Computed values

Calculations on HfFe₂ [Fd-3m, #227] with r2SCAN meta-GGA yield a N(E) within ~0.2 eV of E_F of 0.482 states/eV per atom, a spin polarization around the Fermi energy of 0.60 % and a highest spin magnetic moment among all atomic sites of 2.241 Bohr magnetons.
With PET-OMat-S (machine-learned potential), we obtain for Mo₃Ru₃Al₅ [Cm, #8] ((001) biaxial strain, ε = +1.2%) an E_strained − E_unstrained of 2.558 meV atom⁻¹ and a half-trace of the in-plane stress tensor (compression negative) of 2.297 GPa.
With DFT (PBE), we obtain for WNbSi₄ [Cmme, #67] a computed E_gap of 0.00 eV.
Calculations on AuSn [Pm-3m, #221] with r2SCAN meta-GGA yield a heat of formation of 0.07 eV atom⁻¹. Experimentally, AuSn (P63/mmc) has a formation enthalpy of -30.5 kJ/mol, or -0.158 eV per atom (at 273 K, by metal solution calorimetry).
With r2SCAN meta-GGA, we obtain for TaRuRhCo [Pmmm, #47] (-3% uniaxial strain parallel to [010]) a N(E) within ~0.2 eV of E_F of 0.769 states/eV per atom and a mean Fermi speed of 4.262 10⁵ m/s.
Calculations on Al₂NP [P3m1, #156] (external pressure of 15 GPa) with r2SCAN meta-GGA yield a volume of 13.5 A^3/atom.
With DFT (PBEsol), we obtain for ZnMnS₂ [R3m, #160] (keeping the CdMnS₂ lattice) a net magnetic moment μ of 1.25 μB per atom.
Calculations on Sc3LaN [Pm-3m] with DFT-LDA yield a density of 5.104 g/cm³, a mean nearest-neighbor separation of 2.459 Å, a unit-cell edge length a of 4.541 Å and a mean distance d_avg of the 12 nearest atoms from the La site of 3.211 Å.